SmCrO3 (Pnma): theory against experiment

Density. Calculations give 7.34 g/cm³ with r²SCAN+U, 7.24 g/cm³ with DFT (PBE) and 7.36 g/cm³ with r2SCAN meta-GGA. Measurements give 7.352 g/cm³ (perovskite, from unit-cell volume).

Static dielectric constant. Calculations give 16.3 with r²SCAN+U and HSE06 and 16.5 with r²SCAN, with HSE06's ε∞. Experiment gives 23.7 (polycrystal, impedance spectroscopy).